DFT results

* rock-salt SnTe (Fm-3m): PBEsol+SOC mean atomic volume 31 Å^3/atom; vs expt.: volume 31.11 Å³/atom (diffraction)
* HfZrPb2O6 (Pmm2): DFT (r2SCAN) lattice constant a 4.124 Å, cell length b 8.253 Å, unit cell dimension c 4.227 Å, calculated density 9.004 g/cm³, mean distance to the closest neighbouring atom 2.135 Å, shortest bond length from Zr to its first coordination sphere 1.979 Å
* Fe2Pt3Ni3 (Pmmm): EAM (force field) isotropic shear modulus μ (Hill approximation) 48.36 GPa, Young's modulus (Voigt–Reuss–Hill average) 133.9 GPa
* Mo2SeS3, sheet, strained +1.6% along both in-plane axes: Stillinger-Weber (force field) (remark: without LO-TO splitting) highest Γ-point phonon frequency 498 cm^-1
* KLaZr2O6 (I-42m): SevenNet-l3i5 (machine-learned potential) (remark: without LO-TO splitting) highest Γ-point phonon frequency 765 cm^-1
* TiSiO4 (titanium orthosilicate) (C2), (001) biaxial strain, ε∥ = +2%, ε⊥ = 0: DFT (PBEsol) (remark: doubtful) electron effective mass m* 7.24 mₑ
* B2 AuMg (Pm-3m): DFT (PBEsol) lattice constant a 3.256 Å, calculated density 10.64 g/cm³, mean distance to the closest neighbouring atom 2.820 Å; vs expt.: a = 3.266 Å (CsCl type (B2))
* AlGa2InP4 (Cm), -2% isotropic strain within the (010) plane: DFT (PBE) calculated band gap 1.3 eV
* AgNaO (P4_2/mmc): SevenNet-l3i5 (machine-learned potential) ΔE vs. F-43m order -15.84 meV atom⁻¹
* WC-type niobium mononitride: DFT (PBE) (remark: without LO-TO splitting) highest Γ-point phonon frequency 521 cm^-1
* Ta2Mo2S7Se (P3m1), keeping the Mo2V2S7Se lattice: r2SCAN+rVV10 calculated band gap 0.0 eV
* PbHfCSn (P3m1): r2SCAN+rVV10 (remark: doubtful: it includes the strain energy of another functional's geometry) formation energy from the elements 0.1 eV atom⁻¹
* NbLa3O7 (Cmcm), uniaxial [100] strain of -1.5%: MACE-MPA-0 (machine-learned potential) total energy per atom referenced to zero strain 1.931 meV atom⁻¹, axial stress under uniaxial loading (tensile positive) -2.668 GPa
* face-centered cubic gold: SevenNet-l3i5 (machine-learned potential) incompressibility 139 GPa; vs expt.: bulk modulus 165 GPa
* NaAsSe2 (R-3m): DFT (PBEsol) elastic stiffness c33 66.17 GPa, elastic stiffness c44 25.67 GPa, ν_VRH 0.246, aggregate compressional wave velocity VP 4.186 km s⁻¹, aggregate shear-wave velocity VS 2.428 km s⁻¹, Debye temperature from elastic wave velocities 283.5 K
* AlAuTe2 (P-3m1): MACE-MPA-0 (machine-learned potential) min. optical phonon freq. at Γ (imag. as negative) 32.80 cm^-1